Computed values

Crystal & Space group & Case & Functional & Remark & Result & experimental value \\
\hline
rhombohedral Ni3SO6 & R3 & - & HSE & not the ground state & largest spin moment on one atom 1.709 μB & - \\
tetragonal HfZrSi2O8 & I-4m2 & under biaxial strain of -1.5% in the (110) plane & GGA-PBEsol & - & strain normal to the (110) plane 1.791 % & - \\
orthorhombic Sn2SSe & Pmn2_1 & under biaxial strain of -2% in the (010) plane & rev-vdW-DF2 & - & lattice constant a 4.028 Å; lattice constant b 11.64 Å; lattice constant c 4.327 Å; density 5.703 g/cm³; mean distance to the nearest neighbour 2.719 Å; shortest distance from Sn to its first shell of neighbours 2.641 Å & - \\
monoclinic K2Ge2Se5 & P2_1/m & shear strain of +2.25% between the [001] and [010] directions & MS2 & doubtful: the k-points may have missed a band edge, or a crossing of bands & calculated band gap 2.24 eV & - \\
tetragonal Ca2LuTaO6 & P4/mmm & - & SevenNet-0 (machine-learned potential) & without LO-TO splitting & highest zone-center phonon frequency 828 cm-1 & - \\
rhombohedral Ge5Se2Te3 & R-3m & at p = 1 GPa & GGA-PBEsol & doubtful: the gap is so narrow that the bands may be crossed or inverted & calculated smallest direct gap 0.088 eV & - \\
rhombohedral Li2MgMn3O8 & R-3m & - & GGA-PBE & - & density 3.897 g/cm³; mean distance to the nearest neighbour 1.928 Å; lattice constant a 5.770 Å; lattice constant c 14.68 Å; mean distance from the Mg site to its 6 nearest neighbours 2.067 Å & - \\
rhombohedral CuNbO3 & R-3c & -1.2% strain applied along the [1-100] axis & LDA & - & lattice constant a 5.071 Å; lattice constant c 14.20 Å; density 6.377 g/cm³; mean distance to the nearest neighbour 1.934 Å; shortest distance from O to its first shell of neighbours 1.915 Å; longest distance from O to its first shell of neighbours 1.992 Å & - \\
rhombohedral SrAl2HfO6 & R32 & at p = 4.5 GPa & HSE06@PBE & - & calculated smallest direct gap 5.720 eV & - \\
trigonal W3SnSSe7 & P3m1 & ε_biax = -2.4% in the (0001) plane, all other strains zero & PBE+D3(BJ) & - & mean distance to the nearest neighbour 2.576 Å; shortest distance from Sn to its first shell of neighbours 2.803 Å; longest distance from Sn to its first shell of neighbours 2.809 Å & - \\
orthorhombic ZrO2 & Pbcn & - & GGA-PBE & - & density 5.356 g/cm³; mean distance to the nearest neighbour 2.056 Å; lattice constant a 4.994 Å; lattice constant b 5.801 Å; lattice constant c 5.275 Å; mean distance from the Zr site to its 6 nearest neighbours 2.125 Å & ZrO2 (phase not stated): density = 5850 kg/m³ \\
orthorhombic LiLaCdSb2 & Pmmm & - & AM05 & - & formation energy -0.60 eV/atom & - \\
hexagonal RbSn2AsBr2 & P-6m2 & using the RbPb2AsBr2 cell parameters & r²SCAN & - & shear modulus (Hill average) 10.82 GPa; Young's modulus (Hill average) 28.40 GPa; elastic constant C11 34.26 GPa; elastic constant C12 20.05 GPa; elastic constant C13 16.97 GPa; elastic constant C33 52.02 GPa & - \\
orthorhombic LaYAl2O6 & Imm2 & - & GW (G0W0@PBE) & - & calculated band gap 6.07 eV & - \\
orthorhombic SnGeO4 & Cmmm & - & LDA & - & calculated band gap 0.73 eV & - \\
BaBi2 & P6/mmm & on the lattice of BaSb2 & GGA-PBE & doubtful & mean Fermi velocity 5.379 10⁵ m/s & - \\
monoclinic ZrPtNi2Si4 & Pm & - & SevenNet-l3i5 (machine-learned potential) & doubtful: it relaxed to a cell whose proportions differ from the given one's by over 8% & bulk modulus 149 GPa & - \\
fluorite-type CoSi2 & - & - & SevenNet-l3i5 (machine-learned potential) & - & shear modulus (Hill average) 32.97 GPa; Young's modulus (Hill average) 93.29 GPa; elastic constant C11 202.6 GPa; elastic constant C12 171.6 GPa; elastic constant C44 54.31 GPa & Young's modulus = 160 GPa, C11 = 225 GPa (single crystal, 298 K, ultrasonic), C12 = 138 GPa (single crystal, 298 K, ultrasonic), C44 = 84 GPa (single crystal, 298 K, ultrasonic) \\
tetragonal SnSc2HfO6 & P4/mmm & at p = 6 GPa & GGA-PBE & - & mean electron effective mass 0.38 m_e & - \\
NiC6 & P6/mmm & - & GFN1-xTB (tight binding) & - & density of states within about 0.2 eV of the Fermi level 0.110 states/eV per atom; elastic constant C11 890.0 GPa; elastic constant C12 239.4 GPa; elastic constant C13 41.18 GPa; elastic constant C33 121.0 GPa; elastic constant C44 -21.90 GPa & - \\
MnTe & - & atomically thin sheet & LDA & - & work function 4.34 eV & - \\
tetragonal SnGeSe4 & I-4 & under biaxial strain of +0.75% in the (001) plane & MS2 & - & mean electron effective mass 0.30 m_e & - \\
simple cubic Sb & - & - & GGA-PBEsol & doubtful & density of states within about 0.2 eV of the Fermi level 0.478 states/eV per atom & - \\
monoclinic FeNbO4 & P2/c & - & AM05 & not the ground state & calculated band gap 0.18 eV & optical gap = 2.04 eV (monoclinic, powder, diffuse reflectance) \\
MnSnSe3 & R3 & - & GGA-PBE & - & volume 24.7 Å³/atom & - \\
monoclinic Mn2Fe2Co & Cm & - & SevenNet-l3i5 (machine-learned potential) & - & volume 10.9 Å³/atom & - \\
cubic ZrN & - & - & r²SCAN & - & density of states within about 0.2 eV of the Fermi level 0.312 states/eV per atom; mean Fermi velocity 10.76 10⁵ m/s & - \\
monoclinic Mg3Zn2O5 & C2/m & -3% strain applied along the [001] axis & SevenNet-l3i5 (machine-learned potential) & - & energy relative to the unstrained cell 6.707 meV/atom; uniaxial stress, positive in tension -7.126 GPa & - \\
K2NiF4-type Ca2GeO4 & - & at p = 10 GPa & r²SCAN & - & volume 11.0 Å³/atom & Ca2GeO4 (Pnma) at ambient pressure: volume = 14.46 Å³/atom (295 K, diffraction) \\
monoclinic In2AlAs3 & Cc & under biaxial strain of +1% in the (010) plane & PET-OMAD-S (machine-learned potential) & - & energy relative to the unstrained cell 1.822 meV/atom; mean in-plane stress, positive in tension 1.088 GPa & - \\
orthorhombic Sn3Zr3N8 & Imm2 & - & HSE06@PBE & - & calculated smallest direct gap 2.110 eV & - \\
trigonal W4Se3Te5 & P3m1 & - & GGA-PBE & - & hole mass (harmonic mean over directions) 1.423 m_e & - \\